First-principles data

ordered Mg0.25Cd0.5Hg0.25S [I-42m, no. 121], Cu-on-Mg substitution (CuMg), 1 in 4 by DFT-PBEsol => ΔE_sub 2.92 eV
Fe2GeO5 [Cmcm, no. 63], (001) surface plane, 4.7 Å film by DFT (r2SCAN) => magnetization M 1.00 μB per atom
Sc2Zn2O5 [R3m, no. 160], Pb-on-Sc substitution (PbSc) (5-fold site), 1 in 8 by DFT (LDA) (remark: doubtful) => net spin magnetic moment per cell 0.125 μ_B, maximum atom-resolved spin moment 0.027 μ_B
α-MoO3 [Pnma, no. 62], As-on-Mo substitution (AsMo), 25% As by r2SCAN+rVV10 => net spin magnetic moment per cell 1 μ_B, maximum atom-resolved spin moment 0.645 μ_B
ordered In0.5Ga0.5Te0.75S0.25 [Fmm2, no. 42] by DFT (r2SCAN) (remark: doubtful: the cell and its end members may not have kept one structure) => enthalpy of mixing ΔH_mix from the I4/mcm end members InGaTe2 and InGaS2 17.01 meV atom⁻¹
scheelite-type YVO4 [I41/a], Hf substituting for V, 1 in 4 by r2SCAN+rVV10 => net spin magnetic moment per cell 1 μ_B, maximum atom-resolved spin moment 0.204 μ_B
ZrNb3V8 [P3m1, no. 156], Hf-on-vanadium substitution (Hf_V) (site 2 of 4), 1 in 24 by DFT (LDA) => average DOS within approximately ±0.4 eV of the Fermi level 1.177 states/eV per atom
Li5AgCu [Imm2, no. 44] by vdW-DF-C09 => average DOS within approximately ±0.4 eV of the Fermi level 0.354 states/eV per atom
FrHO [Cmc2_1, no. 36] by mTASK => calculated Eg 6.31 eV
KInO2 [P6_3/mmc, no. 194], (11-20) surface plane, 8.3 Å film by DFT (r2SCAN) => electron affinity (EA) 2.08 eV
TiPo [P6_3/mmc, no. 194], (10-10) surface plane, 12.9 Å film by DFT (r2SCAN) => average DOS within approximately ±0.2 eV of the Fermi level 0.873 states/eV per atom
PdAuAg4 [C2/m] by AM05 (remark: doubtful: it includes the strain energy of another functional's geometry) => heat of formation -0.05 eV atom⁻¹
Cu10In5B5Se19Br [P1, no. 1] by hybrid DFT (HSE06) (remark: doubtful: a hybrid seldom loses a moment, so this one has probably kept a false state from its start) => calculated max. energy gap near EF 1.613 eV, calculated occupied-unoccupied gap 0.000 eV, maximum atom-resolved spin moment 0.000 μ_B
Hf2Ta3Sb4 [Cm] by DFT (r2SCAN) => avg. distance from Hf to its 12 NNs 3.115 angstrom, avg. distance from Ta to its 12 NNs 3.113 angstrom
FeNiZn2 [P4mm, no. 99], neutral Fe-on-Zn antisite defect (FeZn) (next to 4 Ni and 8 Zn), 32-atom cell, from the pure elements by DFT-PBEsol => E_form 0.61 eV
Ti4Nb3N7 [C2/m, no. 12], neutral N-site vacancy (VN) (site 4 of 4), 42-atom cell, from the pure elements by MACE-MPA-0 (machine-learned potential) => E_form 1.79 eV
Au2Cu2Sn3Bi [P3m1] by PET-MAD-S 1.6 (machine-learned potential) => heat of formation -0.04 eV atom⁻¹
Mg3HgTeSe3 [R3m] by DFT-PBEsol => bulk modulus B 45 GPa
PbBi2S4 [R-3m, no. 166] by rVV10 => average volume per atom 27.0 A^3/atom; vs measured: PbBi2S4 (Pnma): volume 25.19 Å³/atom (diffraction)
Ta3TiCu6Ga2 [Cm, no. 8] by PET-OMat-S (machine-learned potential) => average volume per atom 14.6 A^3/atom
YCo2Ge2 [P4/nmm, no. 129], (100) surface plane, 6.0 Å film by DFT (LDA) => average DOS within approximately ±0.2 eV of the Fermi level 0.742 states/eV per atom
SrMg2Rh [R3m], neutral Mg-on-Rh antisite, 32-atom cell, from the pure elements by hybrid DFT (HSE06) (remark: doubtful: it includes the strain energy of another functional's geometry) => E_form 1.94 eV
Ba2Ag2Sn [C2/c, no. 15], (010) surface plane, 12.6 Å film by DFT (r2SCAN) (remark: doubtful) => E_vac − EF 2.70 eV
InGa5P6 [P-4m2], neutral Ga vacancy (site 1 of 3), 24-atom cell, from the pure elements by PET-OMat-S+D3(BJ) (machine-learned potential) => E_form 4.33 eV
ordered WS1.5Te0.5 [C2/m, no. 12], 2D form, 1 layer by r2SCAN+D3(BJ) => heat of formation -0.64 eV atom⁻¹
In2SnSe [I-42d, no. 122], (110) surface plane, 4.5 Å film by TASK => IP 4.94 eV
ordered AlAs0.25Sb0.75 [P3m1, no. 156], (11-20) surface plane, 8.5 Å film by MACE-MPA-0 (machine-learned potential) => surface energy σ 0.44 J m-2
RbNaTeBr6 [P312, no. 149], neutral Rb self-interstitial (Rb_i), 27-atom cell by DFT (r2SCAN) => net spin magnetic moment per cell 1 μ_B, maximum atom-resolved spin moment 0.147 μ_B
NaLiMnBr2Cl2 [Pm, no. 6] by hybrid DFT (HSE06) => Hill-averaged shear modulus GH 10.94 GPa, modulus of elasticity (Hill average) 27.58 GPa, maximum atom-resolved spin moment 4.631 μ_B, enthalpy of mixing ΔH_mix from the Pmm2 end members Li2MnBr2Cl2 and Na2MnBr2Cl2 -1.370 meV atom⁻¹, Poisson's ratio from the Hill-averaged bulk and shear moduli 0.261, polycrystalline P-wave velocity 3.328 km s⁻¹
TlCl [Fm-3m], (001) surface, 12.7 Å film by SCAN => electron affinity (EA) 2.51 eV
ScGe2TaO8 [I-4m2, no. 119], neutral Ge-site vacancy (VGe) (site 1 of 2), 24-atom cell by hybrid DFT (HSE06) => calculated max. energy gap near EF 2.428 eV, calculated occupied-unoccupied gap 2.022 eV, net spin magnetic moment per cell 4 μ_B
HgSnBi2, (11-20)-oriented slab, about 9 Å thick ({110} on the underlying cubic axes), with Cd for the outermost Hg by DFT (r2SCAN) (remark: doubtful) => average DOS within approximately ±0.2 eV of the Fermi level 0.532 states/eV per atom